Simulation summary

We ran GGA-PBEsol on SrH2F4 (Fddd) and found that its static permittivity is 6.6.
When KYIn2Cl6 (R3) (+3% shear strain between [1-100] and [0001]) is calculated with r²SCAN (remark: doubtful), the mean electron mass is 0.99 m_e.
When intermetallic Ti₅Ni₃Pd₃Al (Imm2) is calculated with r²SCAN, the longest distance from Al to its first shell of neighbours is 2.581 Å.
We ran LAK on the scandium sulfide Sc₂S (P6₃mc) (under 3 GPa pressure) and found that its density of states within about 0.2 eV of the Fermi level is 0.859 states/eV per atom.
When the sodium uranium oxide Na₄UO₅ (I4/m) is calculated with GGA-PBEsol, the static permittivity is 11.4.
When SrCaCu2As2 (P-3m1) is calculated with r²SCAN (remark: doubtful: the gap is so narrow that the bands may be crossed or inverted), the calculated band gap is 0.13 eV.
When CsKGe2As2 (P3m1) is calculated with r²SCAN, the onset of strong absorption (10 per μm) is 1.805 eV, the reflectance at 589 nm is 34.81 %, the refractive index at 589 nm is 3.646, the extinction coefficient at 589 nm is 0.887, the refractive index at 193 nm is 1.179 and the extinction coefficient at 193 nm is 1.993.
We ran PBEsol+SOC on intermetallic Ti₄FeAl₅ (P4/mmm) and found that its density of states within about 0.2 eV of the Fermi level is 0.924 states/eV per atom.
We ran r²SCAN on In4Ga3P3As4 (R3m) (at 6 GPa) and found that its volume is 23.1 Å³/atom.
When Hg₂Mg₃S₄Se (R3m) (same cell size and shape as Pb₂Mg₃S₄Se) is calculated with r²SCAN, the mean distance to the nearest neighbour is 2.594 Å and the mean distance from the Hg site to its 4 nearest neighbours is 2.675 Å.
In experiments on C18H10Cl2N2 (P21/c), a = 14.73, b = 5.803, c = 7.654 Å (single crystal, 113 K, single-crystal X-ray diffraction, on the paper's own axes). When C₁₈H₁₀Cl₂N₂ (P2₁/c) is calculated with HSE06+D3, the lattice constant a is 14.83 Å, the lattice constant b is 5.830 Å, the density is 1.604 g/cm³, the mean distance to the nearest neighbour is 1.207 Å and the β of the conventional cell is 101.4 °.
We ran PET-OMat-S (machine-learned potential) on CsKZn2As2 (P-3m1) (remark: without LO-TO splitting) and found that its top optical phonon is 218 cm-1.
When intermetallic Ti₃Co₅Al₂ (P4/mmm) (+2.4% isotropic strain within the (001) plane) is calculated with GGA-PBEsol, the volume is 12.3 Å³/atom.
We ran HSE06+D3 on C₁₄H₁₄N₄O₆ (P1̄) and found that its calculated smallest direct gap is 3.602 eV.
When Ta₃SBr₇ (Cm) (+3% [010] uniaxial strain) is calculated with HSE12, the calculated smallest direct gap is 1.856 eV and the median energy of the optical transitions is 6.868 eV.
When the scandium tantalum oxide ScTa₃O₉ (Pnma) is calculated with GGA-PBEsol, the volume is 11.0 Å³/atom.
When intermetallic Fe₃Pd₂Ni (C2/m) (under 9 GPa pressure) is calculated with AM05, the density of states within about 0.2 eV of the Fermi level is 0.697 states/eV per atom, the spin polarisation near the Fermi level is -60.11 % and the largest spin moment on one atom is 2.728 μB.
When Hf₃NbSe₇Te (P3m1) is calculated with rev-vdW-DF2, the density of states within about 0.4 eV of the Fermi level is 0.278 states/eV per atom.
When Hf₄ZrS₅Se₅ (P3m1) is calculated with r2SCAN+rVV10+SOC, the calculated smallest direct gap is 1.014 eV.
When Pb3MgS4 (Pmn21) is calculated with PET-MAD-S 1.6 (machine-learned potential) (remark: without LO-TO splitting), the top optical phonon is 276 cm-1.
When BaAg₂SiO₃Se (Cmm2) is calculated with r²SCAN, the energy of formation is -1.69 eV/atom.
We ran SevenNet-l3i5 (machine-learned potential) on intermetallic CrPt₃ (I4/mmm) and found that its energy of formation is -0.27 eV/atom.
We ran HSE06 on Hf₆NO (R3̄) and found that its density of states within about 0.4 eV of the Fermi level is 0.339 states/eV per atom.
We ran v2-sregTM on the manganese boride MnB₄ (Pnnm) (under uniaxial strain of +1.5% in the [001] direction, other dimensions fixed) and found that its net moment is 0.12 μB/atom.